{"formula": "W2SeTe3", "sg": "P3m1", "case": "+1.2% biaxial strain in the (0001) plane", "xc": "rVV10", "out-of-plane strain normal to (0001) [%]": -0.629}
{"formula": "stishovite (SiO2)", "sg": "P42/mnm", "case": "at 5 GPa", "xc": "PET-OMat-S (machine-learned potential)", "remark": "without LO-TO splitting", "highest Γ-point phonon frequency [cm^-1]": 922, "experimental value": "SiO2 (rutile (stishovite), P42/mnm) at ambient pressure: highest zone-centre phonon 967 cm⁻¹ (Raman scattering)"}